r2SCAN gives D022 TiAl3 a bulk modulus B_0 of 116 GPa. Measurements on TiAl3 (I4/mmm) find a bulk modulus of 97 GPa (ultrasonic pulse echo).

PBEsol gives ordered Rb0.5Na0.5MgAs (P4mm) a harmonic average of the effective mass of holes over crystal directions of 0.595 m0, a Voigt–Reuss–Hill shear modulus of 14.39 GPa, an isotropic Young's modulus in the Voigt–Reuss–Hill (VRH) scheme of 35.72 GPa, an elastic stiffness constant C11 of 69.13 GPa and an elastic stiffness constant C12 of 6.67 GPa.

LDA gives Mg2BN2Br (C2/c) (at 2 GPa) a mean electronic dielectric constant ε_∞ of 3.800 and a n_∞ (orientational average) of 1.949.

rSCAN gives NaLiSe (F-43m) a ΔE_f of -1.27 eV atom⁻¹.

PBEsol gives Zr3Pb (P63/mmc) (remark: doubtful: the cell is unstable against strain in DFT) an elastic stiffness constant C11 of 24.46 GPa, an elastic stiffness constant C12 of 218.7 GPa, an elastic stiffness constant C13 of 70.54 GPa, an elastic stiffness constant C33 of 185.3 GPa and an elastic stiffness constant C44 of 23.61 GPa.

HSE06 predicts that SrPbF6 (Fm-3m) has a calculated band-gap energy of 6.18 eV.

MACE-MPA-0 (machine-learned potential) gives Sr2TiPbO6 (C2/m) (remark: without LO-TO splitting) a highest optical phonon frequency at Γ of 696 cm⁻¹.

MS-PBEl gives CaInAsO (P63mc) a harmonic average of the effective mass of holes over crystal directions of 0.207 m0.

HSE06 gives CsRb2InCl6 (R3) (remark: without LO-TO splitting) a highest optical phonon frequency at Γ of 266 cm⁻¹.

r2SCAN predicts that Ra2LaRuO6 (Fm-3m) (remark: not the ground state) has a calculated band-gap energy of 0.94 eV.

HSE06 gives Au2Pt (Immm) a calculated band-gap energy of 0.00 eV.

r2SCAN predicts that FrK2I2Br (Cm) has a ΔE_f of -1.89 eV atom⁻¹.

LDA gives AsSeCl (P21/m) a harmonic average of the effective mass of holes over crystal directions of 0.992 m0, a Voigt–Reuss–Hill shear modulus of 16.16 GPa, an isotropic Young's modulus in the Voigt–Reuss–Hill (VRH) scheme of 41.15 GPa and a ν_H of 0.273.

r²SCAN-L predicts that GaAl3N4 (Amm2) (-1% uniaxial strain along [100]) has a strain energy E_s of 1.166 meV atom⁻¹ and a σ_uniaxial (tensile > 0) of -3.337 GPa.

HSE06 gives LiNbOsSi (F-43m) a calculated band-gap energy of 0.81 eV.

optB88-vdW predicts that Pb4GeS3Se2 (I4mm) has a ΔE_f of -0.63 eV atom⁻¹.

LDA predicts that MgNi2Al (P4/mmm) (on the lattice of MgPt2Al) has an average DOS within approximately ±0.2 eV of the Fermi level of 0.549 states/eV per atom and an avg. Fermi velocity v_F of 4.522 10⁵ m/s.

PBEsol gives ScHfV2P2 (I4mm) a lowest optical phonon frequency at Γ (imaginary shown as negative) of 149.8 cm⁻¹.

PBEsol predicts that Ba2Zn2BiSbF2 (P4mm) has a lowest optical phonon frequency at Γ (imaginary shown as negative) of 25.33 cm⁻¹.

HSE06 predicts that Ba5RaAs3I3 (Cm) has a V/N of 42.9 A^3/atom.

r2SCAN predicts that Cr2Pt3 (I4/mmm) (on the lattice of V2Pt3) (remark: doubtful; without LO-TO splitting) has a highest optical phonon frequency at Γ of 272 cm⁻¹.

HSE06+D3(BJ) predicts that In3GaTe2SeS (Cm) (+6.75% shear strain between [001] and [010]) has a calculated minimum direct energy gap of 1.102 eV, a strain energy E_s of 10.54 meV atom⁻¹ and a shear stress of 1.690 GPa.

r2SCAN predicts that ordered Sc0.25In0.5Ga0.25N (C2/m) (remark: without LO-TO splitting) has a highest optical phonon frequency at Γ of 619 cm⁻¹.

SevenNet-0 (machine-learned potential) gives ordered Mg2.5Cd0.5Ir2Ag (I4/mmm) a bulk modulus B_0 of 108 GPa.